DFT results

We ran HSE06 on rhombohedral CsBaBr3 in R3c and found that its calculated E_g is 5.64 eV. When monoclinic iron arsenic sulfide in P21/c is calculated with r2SCANh, the calculated E_g is 1.38 eV. When FeAsS (P21/c) is measured, the band gap is 0.78 eV. When SrAlSi5O2N7 in P1 is calculated with HSE06, the calculated E_g is 4.75 eV. We ran HSE06 on PtGeSe in Pca21 and found that its calculated E_g is 0.86 eV. We ran r2SCAN+rVV10 on fluorite-type PtSn2 and found that its calculated E_g is 0.00 eV. We ran HSE06 on β-sodium disulfide and found that its calculated E_g is 2.35 eV. When β-zinc diphosphide in P21/c is calculated with HSE06, the calculated E_g is 1.44 eV. Measurements on ZnP2 (P21/c) find a band gap of 1.6 eV (a direct gap, at an unstated temperature, from exciton absorption spectra). We ran DD-RSH-CAM with spin-orbit coupling on spinel zinc indate in Fd-3m and found that its calculated E_g is 4.19 eV. When rhombohedral La6TcO12 in R-3 is calculated with r²SCAN, the calculated E_g is 0.33 eV. When AgMg2GaTe4 in I-42m is calculated with GW (G0W0 from r2SCAN), the calculated E_g is 2.57 eV. When enargite-type copper thiophosphate is calculated with HSE06, the calculated E_g is 2.25 eV. When hexagonal Mg2In in P-62m is calculated with r²SCAN, the calculated E_g is 0.00 eV. When it is measured, the band gap is 0 eV (a metal, no gap). When Ag2BeSnTe4 in I-42m is calculated with HSEsol, the calculated E_g is 0.30 eV. We ran HSE06 on triclinic K2TeS4 in P1 and found that its calculated E_g is 2.02 eV. We ran HSE06 on rhombohedral ordered K0.5Na0.5Cl in R-3m and found that its calculated E_g is 6.54 eV. When Magnéli phase V5O9 in P-1 is calculated with HSE06, the calculated E_g is 1.46 eV. Experiment gives it a band gap of 0.2 eV. We ran HSE06 on tetragonal ordered In0.75Al0.25N in I-42m and found that its calculated E_g is 1.48 eV. When wurtzite-derived zinc titanium nitride is calculated with HSE06, the calculated E_g is 3.54 eV. When rhombohedral silver chromium disulfide in R3m is calculated with HSE06, the calculated E_g is 2.04 eV. When Mo2Ni3Si Laves phase is calculated with r²SCAN, the calculated E_g is 0.00 eV. We ran G0W0 with spin-orbit coupling on Sr2MgTeO6 in C2/m and found that its calculated E_g is 5.61 eV. When tetragonal CaCu2O4 in I41/a is calculated with HSE06, the calculated E_g is 2.27 eV. When triclinic rubidium pyroselenite in P1 is calculated with HSE06, the calculated E_g is 4.88 eV. When tetragonal RbLiHgS2 in I-4m2 is calculated with DD-RSH-CAM with spin-orbit coupling, the calculated E_g is 2.76 eV. We ran HSE06 on orthorhombic sodium sulfide in Pnma and found that its calculated E_g is 3.28 eV. We ran r2SCAN+rVV10 on tetragonal CdBe4Te5 in I-4m2 and found that its calculated E_g is 2.10 eV. When Hf3ZrO8 in P1 is calculated with HSE06, the calculated E_g is 5.81 eV. We ran HSE06 on orthorhombic Sc2CuS in Cmcm and found that its calculated E_g is 0.00 eV. We ran HSE06 on double perovskite barium indium niobate and found that its calculated E_g is 5.16 eV. When orthorhombic Gd3SbO7 in Cmcm is calculated with r²SCAN, the calculated E_g is 3.58 eV. We ran HSE06 on rhombohedral AlSbO3 in R-3 and found that its calculated E_g is 3.83 eV. When orthorhombic CsPOS2 in Pnna is calculated with HSE06, the calculated E_g is 4.67 eV.